G0W0 from r2SCAN predicts that stannite ZnCu₂GeSe₄ (at the HSE06 geometry) has a calculated minimum direct energy gap of 0.69 eV. Measurements on ZnCu2GeSe4 (I-4) find a band gap of 1.38 eV (powder, diffuse reflectance). G0W0 from HSE06 predicts that mixed-valence perovskite AuCsBr₃ (geometry: r2SCAN-rVV10) has a calculated minimum direct energy gap of 1.14 eV. When it is measured, the optical gap is 1.6 eV (distorted perovskite, optical reflectivity). GW (G0W0 from r2SCAN) predicts that NaLaTiO4 (space group P4/nmm) has a calculated minimum direct energy gap of 4.71 eV, a calculated SOC-corrected band gap of 4.56 eV and a calculated minimum vertical band gap in the presence of SOC of 4.69 eV. HSE06 gives Ta₆InCl₁₈ (space group No. 148) a calculated minimum direct energy gap of 0.71 eV and a calculated SOC-corrected band gap of 0.69 eV. G0W0 from r2SCAN gives seligmannite CuPbAsS₃ (with r2SCAN cell and atomic positions) a calculated minimum direct energy gap of 1.78 eV. In experiments on it, the band gap is 1.33 eV (295 K). GW (G0W0 from r2SCAN) predicts that SnZnCu₂SeS₃ (space group No. 1) has a calculated minimum direct energy gap of 1.02 eV, a calculated SOC-corrected band gap of 1.02 eV and a calculated minimum vertical band gap in the presence of SOC of 1.02 eV. PBE0 predicts that monoclinic CuO has a calculated minimum direct energy gap of 3.58 eV. HSE06 predicts that Pu₂LiN₃ (space group No. 71) has a calculated minimum direct energy gap of 1.28 eV. G0W0 from PBE predicts that zircon VLuO₄ (with r2SCAN cell and atomic positions) has a calculated minimum direct energy gap of 4.90 eV. As measured, it has a band gap of 3.87 eV (luminescence excitation spectra). GW (G0W0 from r2SCAN) gives Cu₃Sr₆N₅ (space group No. 105) a calculated minimum direct energy gap of 1.57 eV, a calculated SOC-corrected band gap of 1.44 eV and a calculated minimum vertical band gap in the presence of SOC of 1.57 eV. GW (G0W0 from r2SCAN) gives marcasite FeTe₂ a calculated minimum direct energy gap of 1.11 eV, a quasiparticle weight at the valence band maximum of 0.75, a Z factor at the conduction band edge of 0.67, a calculated SOC-corrected band gap of 0.60 eV and a calculated minimum vertical band gap in the presence of SOC of 1.16 eV. When FeTe2 (Pnnm) is measured, the band gap is 0.92 eV (marcasite, polycrystal, thermal gap, from data above 600 K). HSE06 gives U₃Rb₂S₆ (space group No. 12) a calculated minimum direct energy gap of 0.40 eV. r2SCAN predicts that CdGeIrO₆ (space group No. 163) has a calculated minimum direct energy gap of 0.51 eV and a calculated SOC-corrected band gap of 0.50 eV. GW (G0W0 from r2SCAN) gives La3YO6 (space group R-3) a calculated minimum direct energy gap of 5.78 eV, a calculated SOC-corrected band gap of 5.77 eV and a calculated minimum vertical band gap in the presence of SOC of 5.77 eV. GW (G0W0 from r2SCAN) gives AgSbO₃ (space group No. 227) a calculated minimum direct energy gap of 2.74 eV, a calculated SOC-corrected band gap of 2.61 eV and a calculated minimum vertical band gap in the presence of SOC of 2.61 eV. Experimentally, it has an optical gap of 2.3 eV (at room temperature, by spectroscopic ellipsometry, on a polished pressed pellet) and a band gap of 2.3 eV (powder, spectroscopic ellipsometry). r2SCAN+rVV10 gives Rb₆I₅ (space group No. 12) a calculated minimum direct energy gap of 0.75 eV and a calculated SOC-corrected band gap of 0.57 eV. G0W0 from r2SCAN, plus r2SCAN's shift by spin-orbit coupling gives CuN3 (space group I41/a) (on the r2SCAN structure) a calculated minimum direct energy gap of 2.78 eV. In the lab, it shows a band gap of 4.17 eV. GW (G0W0 from HSE06) predicts that LiNbO3-type PbZnO3 (space group R3c) has a calculated minimum direct energy gap of 1.75 eV, a calculated SOC-corrected band gap of 1.75 eV and a calculated minimum vertical band gap in the presence of SOC of 1.75 eV. HSE06 predicts that RuCa₂O₄ (space group No. 64) has a calculated minimum direct energy gap of 0.81 eV. HSE06 gives Ba2Ce2O5 (space group C2/m) a calculated minimum direct energy gap of 2.18 eV. HSE06 predicts that FeYCsS₃ (space group No. 11) has a calculated minimum direct energy gap of 2.35 eV. HSE06 gives CeRbSeS (space group No. 160) a calculated minimum direct energy gap of 3.07 eV. r2SCAN+rVV10 predicts that SnPaCs₂Te₄ (space group No. 10) has a calculated minimum direct energy gap of 0.76 eV and a calculated SOC-corrected band gap of 0.53 eV. GW (G0W0 from r2SCAN) predicts that chalcopyrite GaAgSe₂ (space group No. 122) has a calculated minimum direct energy gap of 1.66 eV, a calculated SOC-corrected band gap of 1.63 eV and a calculated minimum vertical band gap in the presence of SOC of 1.63 eV. In the lab, it shows a band gap of 1.8 eV (powder, optical band gap) and a band gap of 1.8 eV (chalcopyrite, 298 K, direct). evGW0 predicts that Pb₂VO₈Se₂Cl (space group No. 4) (with r2SCAN cell and atomic positions) has a calculated minimum direct energy gap of 3.54 eV. G0W0 from r2SCAN gives VNdO₄ (space group No. 141) (with r2SCAN cell and atomic positions) (remark: 4f levels left out) a calculated minimum direct energy gap of 4.95 eV. In the lab, it shows an optical gap of 3.72 eV (zircon, single crystal, 298 K, direct, optical absorption). GW (G0W0 from r2SCAN) gives Cu₂B₂Se₃S (space group No. 5) a calculated minimum direct energy gap of 2.51 eV, a calculated SOC-corrected band gap of 2.50 eV and a calculated minimum vertical band gap in the presence of SOC of 2.50 eV. GW (G0W0 from r2SCAN) gives 2-MnP₄ a calculated minimum direct energy gap of 0.89 eV, a quasiparticle weight at the valence band maximum of 0.70 and a Z factor at the conduction band edge of 0.72. In the lab, MnP4 (monoclinic 8-layer (8L), C2/c) shows a band gap of 0.28 eV (single crystal, thermal gap, twice the resistivity activation energy, resistivity vs temperature). GW (G0W0 from r2SCAN) gives SrLaMgNbO6 (space group I-4) a calculated minimum direct energy gap of 5.61 eV, a calculated SOC-corrected band gap of 5.58 eV and a calculated minimum vertical band gap in the presence of SOC of 5.62 eV. GW (G0W0 from r2SCAN) gives HgAg₂O₂ (space group No. 96) a calculated minimum direct energy gap of 1.43 eV, a calculated SOC-corrected band gap of 1.42 eV and a calculated minimum vertical band gap in the presence of SOC of 1.42 eV. G0W0 from r2SCAN predicts that Ti3O5(OH)2 (space group C2/m) (on the r2SCAN+rVV10 structure) has a calculated minimum direct energy gap of 5.06 eV. In the lab, Ti3O5(OH)2 (layered trititanate, C2/m) shows a band gap of 3.65 eV (nanostructure, UV-vis diffuse reflectance). r2SCAN+U+rVV10 predicts that Fr2CoCl5 (space group I4mm) has a calculated minimum direct energy gap of 0.94 eV and a calculated SOC-corrected band gap of 0.63 eV.